MACE-MPA-0+D3(BJ) (machine-learned potential) predicts that BiSb3Se2Te4 in #8 has a volume of 30 Å³/atom.

GGA-PBEsol gives InGa2Al3As2P4 in #8 a volume of 22 Å³/atom.

rVV10 gives Pb5SnO6 in #6 a volume of 20 Å³/atom.

GGA-PBE predicts that ZnCd3S4 in P-43m has a volume of 24 Å³/atom.

MACE-MPA-0 (machine-learned potential) gives Cs2LiVS4 in #70 a volume of 33 Å³/atom. Experiment gives Cs2LiVS4 (Fddd) a volume of 29.98 Å³/atom (diffraction).

SevenNet-l3i5+D3(BJ) (machine-learned potential) gives BiSbTe3 in #160 a volume of 32 Å³/atom.

PBE+D3(BJ) predicts that ordered Zr0.5Ti0.5Te2 in #10 has a volume of 27 Å³/atom.

Tersoff (force field) predicts that CSi2 in Imm2 has a volume of 13 Å³/atom.

GGA-PBEsol predicts that B1 CsCl has a volume of 41 Å³/atom. Measurements on it find a volume of 43.24 Å³/atom (diffraction).

GGA-PBE predicts that ordered AlP0.5As0.5 in #6 has a volume of 22 Å³/atom.

r²SCAN predicts that NiPdSi2 in #4 has a volume of 13 Å³/atom.

GGA-PBEsol gives GeSi5 in #11 a volume of 21 Å³/atom.

GGA-PBEsol gives LaNi2Si in #166 a volume of 17 Å³/atom. Experiment gives it a volume of 17.63 Å³/atom (293 K, diffraction).

r²SCAN predicts that B-Ta2O5 in #15 has a volume of 12 Å³/atom. When Ta2O5 (Pmmm) is measured, the volume is 12.73 Å³/atom (diffraction).

GGA-PBE gives 6H-ZnS a volume of 20 Å³/atom. As measured, ZnS (4-layer polytype, P63mc) has a volume of 19.81 Å³/atom (diffraction).

GGA-PBEsol predicts that Ca2ScVO6 in #87 has a volume of 11 Å³/atom.

PBE+D3(BJ) predicts that Al in #225 has a volume of 16 Å³/atom. Measurements on it find a volume of 16.60 Å³/atom (diffraction).

EAM (force field) gives L10 NiCu a volume of 11 Å³/atom.

r2SCAN+D3(BJ) predicts that HfPtS4 in #12 has a volume of 21 Å³/atom.

SevenNet-0 (machine-learned potential) predicts that NiSnSb2 in #160 has a volume of 29 Å³/atom.

PET-OMAD-S (machine-learned potential) predicts that ordered CdSe0.5S0.5 in #115 has a volume of 26 Å³/atom.

r²SCAN gives ordered Mg0.25Zn0.75O in #8 a volume of 12 Å³/atom.

GGA-PBE gives Ge2SnN4 in #11 a volume of 14 Å³/atom.

LDA predicts that ordered Sn0.75Ge0.25 in #115 has a volume of 30 Å³/atom.